First-principles data

With HSE, we obtain for As substituting for S (next to 1 Th) in Cs2BaThS4 [P2/m] (6.25% As) (remark: doubtful) a calculated max. energy gap near E$_{F}$ of 1.245 eV.
Calculations on La3CuSnSe7 [P63] with DD-r2SCANH yield a calculated max. energy gap near E$_{F}$ of 2.356 eV and a calculated energy gap between occupied and unoccupied states of 2.356 eV.
Calculations on a neutral Zn-on-Tl antisite in LiTlZnSe2 [C2/m] (30-atom cell) with HSE yield a calculated max. energy gap near E$_{F}$ of 1.368 eV and a calculated energy gap between occupied and unoccupied states of 0.000 eV.
Calculations on a 2D sheet of MoCu$_{2}$Cl$_{6}$ with r²SCAN yield a calculated max. energy gap near E$_{F}$ of 1.494 eV and a calculated energy gap between occupied and unoccupied states of 0.000 eV.
With N12, we obtain for a N substitutional on O in CuSr$_{2}$O$_{2}$Cl [R$\bar{3}$m, #166] (1 out of 8) a calculated max. energy gap near E$_{F}$ of 2.043 eV and a calculated energy gap between occupied and unoccupied states of 0.000 eV.
With r²SCAN, we obtain for a Pd substitutional on Si in chalcopyrite MgSiAs$_{2}$ [I$\bar{4}$2d, #122] (1 out of 16) a calculated max. energy gap near E$_{F}$ of 0.632 eV and a calculated energy gap between occupied and unoccupied states of 0.086 eV. In experiments on undoped MgSiAs2 (I-42d), the optical gap is 1.83 eV (at an unstated temperature).
With optB86b-vdW, we obtain for a neutral Ge vacancy (site 4 of 4) in Ge4SSe3 [Pc] (32-atom cell) a calculated max. energy gap near E$_{F}$ of 0.684 eV and a calculated energy gap between occupied and unoccupied states of 0.244 eV. When GeS0.25Se0.75 (alloy, Pnma) is measured, the band gap is 1.27 eV (nanostructure, diffuse reflectance).
Calculations on Sn substituting for Ge (next to 4 Si) in SiGe [Imm2] (1 in 16) with LDA yield a calculated max. energy gap near E$_{F}$ of 0.256 eV and a calculated energy gap between occupied and unoccupied states of 0.256 eV. Experiment gives Si0.5Ge0.5 (alloy, amorphous) an optical gap of 1.45 eV (film, hydrogenated a-Si,Ge:H, about 50 at.% Ge, glow discharge, Tauc plot).